Simulation summary

At the PBE0 level, AlGaS3 in Cmc2_1, No. 36 (-0.75% (010) biaxial strain) shows a theoretical VBM–CBM gap of 4.4 eV.

At the HSE level, CuNb2 in P6_3/mmc, No. 194 (at a pressure of 20 GPa) shows a theoretical VBM–CBM gap of 0.0 eV.

At the TASK level, Cu2Sb-type MnAlGe in P4/nmm shows a theoretical VBM–CBM gap of 0.0 eV. Experimentally, it has a band gap of 0 eV (metallic, no gap).

According to r2SCAN+rVV10, Co5Pd3 in R3m has a theoretical VBM–CBM gap of 0.0 eV.

At the HSE level, HfPo in Fm-3m, No. 225 shows a theoretical VBM–CBM gap of 0.0 eV.

According to r²SCAN, InKPo in P2_1/m, No. 11 has a theoretical VBM–CBM gap of 0.0 eV.

At the r²SCAN level, Zr4CoSi4 in C2/m shows a theoretical VBM–CBM gap of 0.0 eV.

According to r²SCAN, MnAl in P4/mmm (spins parallel) has a theoretical VBM–CBM gap of 0.0 eV.

According to HSE06+D3, GeS2 in P4_2/nmc, No. 137 (+2% axial strain in the [001] direction) has a theoretical VBM–CBM gap of 2.4 eV. Experiment gives unstrained GeS2 (phase not stated) a band gap of 3.4 eV.

At the vdW-DF level, ordered Ba0.25Sr0.75O2 in Fmmm, No. 69 (-1% axial strain in the [001] direction) shows a theoretical VBM–CBM gap of 1.8 eV.

At the r2SCAN+SOC level, Pd2Ir in I4/mmm, No. 139 shows a theoretical VBM–CBM gap of 0.0 eV.

At the SOGGA level, MoTi3Si4 in Pmmm, No. 47 (+3% (001) biaxial strain) shows a theoretical VBM–CBM gap of 0.0 eV.

According to HSE, Pt2La3CaSi2 in Pm, No. 6 has a theoretical VBM–CBM gap of 0.0 eV.

At the PBEsol+D3(BJ) level, Lu2SSe2 in C2/m, No. 12 (Immm site ordering) shows a theoretical VBM–CBM gap of 0.8 eV.

According to N12-SX, GaAu2Mn in Fm-3m, No. 225 has a theoretical VBM–CBM gap of 0.0 eV.

At the r²SCAN level, Sn7S2Se2Te3 in C2/m, No. 12 (+3% axial strain in the [100] direction) shows a theoretical VBM–CBM gap of 0.0 eV.